1. Pt₃HfB [Pm-3m, No. 221]: AM05 average DOS within approximately ±0.2 eV of the Fermi level 0.765 states/eV per atom
2. VNbB₈ [C2/m, No. 12], at 12 GPa: PBEsol average DOS within approximately ±0.2 eV of the Fermi level 0.286 states/eV per atom
3. Al₄Rh₂Cu [Cmmm, No. 65]: PBEsol average DOS within approximately ±0.2 eV of the Fermi level 0.375 states/eV per atom, GH 73.02 GPa, Young's modulus (Voigt–Reuss–Hill average) 189.7 GPa, Poisson's ratio (Voigt–Reuss–Hill average) 0.299, longitudinal wave speed cL in a polycrystal 6.398 km/s, polycrystalline transverse sound velocity 3.427 km/s
4. PbGeAs₂ [I-42d, No. 122], lattice fixed to that of CdGeAs₂: HISS average DOS within approximately ±0.2 eV of the Fermi level 0.209 states/eV per atom
5. Ru₂TaSi [P4/mmm, No. 123]: r2SCAN average DOS within approximately ±0.2 eV of the Fermi level 0.602 states/eV per atom, average Fermi velocity 4.789 10⁵ m/s, isotropically averaged Drude plasma energy 5.865 eV, intraband plasma energy for polarisation parallel to the basal plane 6.757 eV, c-axis unscreened plasma energy 3.445 eV, product of resistivity and electron mean free path, averaged over directions 8.801 10⁻¹⁶ Ω m²
6. AgY₂Ga [Fm-3m, No. 225]: PBEsol average DOS within approximately ±0.2 eV of the Fermi level 0.838 states/eV per atom, average Fermi velocity 2.416 10⁵ m/s, GH 33.35 GPa, Young's modulus (Voigt–Reuss–Hill average) 87.05 GPa, elastic stiffness coefficient c11 106.2 GPa, elastic stiffness coefficient c12 58.53 GPa
7. PtFe [P4/nmm, No. 129]: r2SCAN (remark: doubtful: it relaxed to a cell whose proportions differ from the given one's by over 8%) average DOS within approximately ±0.2 eV of the Fermi level 0.624 states/eV per atom, average Fermi velocity 4.079 10⁵ m/s, spin polarisation near the Fermi level -62.73 %, largest local magnetic moment (spin contribution) 3.128 μ_B; vs lab value: PtFe (P4/mmm): ordered moment = 2.8 μB (for Fe)
8. Pd2CuSn4 [R-3m], +0.8% biaxial strain in the (10-10) plane: HSE06 average DOS within approximately ±0.2 eV of the Fermi level 0.292 states/eV per atom, energy relative to the unstrained structure 0.994 meV per atom, direction-averaged in-plane stress σip (positive for tension) 0.968 GPa
9. Ti4InC2S [P-6m2]: MS0 average DOS within approximately ±0.2 eV of the Fermi level 0.258 states/eV per atom
10. CGeSi6 [Cm]: r2SCAN average DOS within approximately ±0.2 eV of the Fermi level 0.033 states/eV per atom
11. MoMn₃ [Immm, No. 71]: WC average DOS within approximately ±0.2 eV of the Fermi level 1.246 states/eV per atom, average Fermi velocity 2.588 10⁵ m/s, spin polarisation near the Fermi level 46.74 %, largest local magnetic moment (spin contribution) 1.587 μ_B
12. HfCo₂Si₂ [I4/mmm, No. 139]: r2SCAN average DOS within approximately ±0.2 eV of the Fermi level 0.428 states/eV per atom
13. BaPdSb2 [Cmcm]: optB88-vdW (remark: doubtful) average DOS within approximately ±0.2 eV of the Fermi level 0.305 states/eV per atom
14. A15 V3Sb [Pm-3n]: AM05 average DOS within approximately ±0.2 eV of the Fermi level 0.668 states/eV per atom
15. Hf3C2N [P-3m1], +5.4% shear strain between [0001] and [1-100]: HSE06 average DOS within approximately ±0.2 eV of the Fermi level 0.128 states/eV per atom, energy relative to the unstrained structure 24.07 meV per atom, shear stress τ 11.74 GPa
16. TiTaMoRu [P4mm]: HSE06 average DOS within approximately ±0.2 eV of the Fermi level 0.586 states/eV per atom, average Fermi velocity 4.618 10⁵ m/s
17. IrSiGe [Pmn2₁, No. 31]: HSE12 average DOS within approximately ±0.2 eV of the Fermi level 0.234 states/eV per atom, GH 94.93 GPa, Young's modulus (Voigt–Reuss–Hill average) 241.0 GPa, Poisson's ratio (Voigt–Reuss–Hill average) 0.269, longitudinal wave speed cL in a polycrystal 5.456 km/s, polycrystalline transverse sound velocity 3.065 km/s
18. SnIn₂Pd₂ [P-3m1, No. 164]: LDA average DOS within approximately ±0.2 eV of the Fermi level 0.287 states/eV per atom
19. FeMn₂CrTi₂ [C2/m, No. 12], lattice fixed to that of Zr₂CrMn₂Fe: rVV10 (remark: doubtful) average DOS within approximately ±0.2 eV of the Fermi level 1.012 states/eV per atom, spin polarisation near the Fermi level 8.31 %, largest local magnetic moment (spin contribution) 2.197 μ_B
20. AlYIn [P6₃/mmc, No. 194]: OFR2 average DOS within approximately ±0.2 eV of the Fermi level 0.409 states/eV per atom
21. Hf₃Sb₂ [R-3m, No. 166]: HSE06 average DOS within approximately ±0.2 eV of the Fermi level 0.582 states/eV per atom
22. AuCu [Pmmn]: r2SCAN average DOS within approximately ±0.2 eV of the Fermi level 0.254 states/eV per atom, average Fermi velocity 10.28 10⁵ m/s, isotropically averaged Drude plasma energy 7.801 eV, product of resistivity and electron mean free path, averaged over directions 9.428 10⁻¹⁶ Ω m²
23. MgRuIrGe [F-43m]: HSE06 average DOS within approximately ±0.2 eV of the Fermi level 0.208 states/eV per atom, average Fermi velocity 11.18 10⁵ m/s, GH 112.3 GPa, Young's modulus (Voigt–Reuss–Hill average) 287.1 GPa, elastic stiffness coefficient c11 385.0 GPa, elastic stiffness coefficient c12 131.5 GPa
24. Al₂AgTi [P4/mmm, No. 123]: PBEsol average DOS within approximately ±0.2 eV of the Fermi level 0.562 states/eV per atom, average Fermi velocity 3.746 10⁵ m/s, GH 50.31 GPa, Young's modulus (Voigt–Reuss–Hill average) 132.1 GPa, elastic stiffness coefficient c11 200.7 GPa, elastic stiffness coefficient c12 51.15 GPa